Calculated properties

| crystal | symmetry | case | theory | result | measured |
|---|---|---|---|---|---|
| Ni3Pb | P63/mmc | - | r²SCAN | volume 13.3 Å³ per atom | - |
| Nb3In | P63/mmc | - | PET-OMAD-S (machine-learned potential) | volume 18.4 Å³ per atom | Nb3In (Pm-3n): volume = 18.64 Å³/atom (diffraction) |
| Al3As2Sb | Imm2 | +1.5% biaxial strain in the (010) plane | SCAN+rVV10 | energy relative to the unstrained cell 4.904 meV/atom; mean in-plane stress, positive in tension 2.117 GPa | - |
| tetragonal Mg₄LaZn₃ | P4/mmm | - | HSE | volume 23.0 Å³ per atom | - |